Computed values

DFT-PBE gives La2ScAlO6 in P4/mmm (under an applied pressure of 6 GPa) a volume of 11.9 Å^3/atom. PET-OMat-S (machine-learned potential) gives rock salt indium(III) nitride in Fm-3m a θD from the mean sound velocity of 466.5 K. In the lab, InN (P63mc) shows a Debye temperature of 660 K (calorimetric, fit over narrow temperature range, heat capacity Debye fit). PET-OMat-S (machine-learned potential) predicts that MnTi2ZrO6 in R3 (remark: without LO-TO splitting) has a top zone-centre optical mode of 518 1/cm. MACE-MPA-0 (machine-learned potential) predicts that FeMoPSb in P3m1 (remark: without LO-TO splitting) has a top zone-centre optical mode of 304 1/cm. r2SCAN+D3(BJ) gives Mo2SSe3 in P-3m1 an a of 3.268 Å, a c-axis length of 25.68 Å, a calculated density of 6.446 g/cm^3 and a mean nearest-neighbour (NN) spacing of 2.486 Å. SCAN predicts that BaSrHf2O6 in Fm-3m has an effective mass of electrons of 0.49 m₀. rev-vdW-DF2 predicts that HfTiGe2 in Amm2 has a volume of 17.8 Å^3/atom. PBE+D3(BJ) gives 1T-tin(IV) selenide (biaxial ε∥ = -0.5%, (0001) plane) an E_strained − E_unstrained of 0.455 meV/atom and an average of the two in-plane principal stresses (tension taken as positive) of -0.569 GPa. PBE+D3(BJ) predicts that ZrSe3 in P21/m has a volume of 23.0 Å^3/atom. Measurements on ZrSe3 (P21/m) find a volume of 23.89 Å³/atom (diffraction). GFN1-xTB (tight binding) predicts that GeSiC2 in R3m (+1% biaxial strain in the (11-20) plane, other dimensions held) has an E_strained − E_unstrained of 3.317 meV/atom and an average of the two in-plane principal stresses (tension taken as positive) of 4.405 GPa. vdW-DF-C09 predicts that GeTi2O6 in C222 has an enthalpy of formation of -2.66 eV/atom. SevenNet-0 (machine-learned potential) predicts that PbSi7C8 in P3m1 has a volume of 11.3 Å^3/atom. PET-OMat-S (machine-learned potential) gives Ru2FeV in Fm-3m (at the lattice parameters of Ru2FeSn) a bulk elastic modulus of 162 GPa. PBE+D3(BJ) predicts that Re2W3S5Se5 in Cm has an enthalpy of formation of -0.57 eV/atom. DFT-HSE06 predicts that a two-dimensional structure of Ge2SSe (uniaxial ε = +2% along the shortest lattice translation) has a conduction band minimum below the vacuum level of 3.21 eV. PET-MAD-S 1.6 (machine-learned potential) gives Na2In2S3 in C2/m (biaxial ε∥ = +0.8%, (010) plane) an E_strained − E_unstrained of 0.636 meV/atom and an average of the two in-plane principal stresses (tension taken as positive) of 0.532 GPa. PET-OMat-S+D3(BJ) (machine-learned potential) gives In5GaP6 in P3m1 (uniaxially strained by +1.5% along [0001]) an E_strained − E_unstrained of 1.957 meV/atom and a uniaxial stress (tension positive) of 1.703 GPa. DFT-PBE predicts that Ba2CaTi3O9 in Amm2 (biaxial ε∥ = -1.5%, (001) plane) has an effective mass of electrons of 0.79 m₀. Stillinger-Weber (force field) predicts that Hg4S3Te in Cm has a volume of 27.0 Å^3/atom. MACE-MPA-0 (machine-learned potential) predicts that W2Mo2Ge3Si5 in Pm (uniaxially strained by +1% along [010]) has a volume of 14.3 Å^3/atom. DFT (LDA) gives cubic calcium difluoride a calculated energy gap of 6.77 eV. Measurements on it find a band gap of 12.0 eV (approximate value). DFT-PBE gives Hf2InC MAX phase in P63/mmc (+3% biaxial strain in the (0001) plane) a density of states within about 0.2 eV of the Fermi energy of 0.256 states/eV per atom and an average of the two in-plane principal stresses (tension taken as positive) of 8.364 GPa. PET-OMAD-S (machine-learned potential) gives CsCl-type caesium bromide (biaxial ε∥ = +1.2%, (110) plane) a volume of 38.6 Å^3/atom. DFT-PBE predicts that Nb9Mn2Ni2Ge in I4/mcm has a volume of 16.1 Å^3/atom.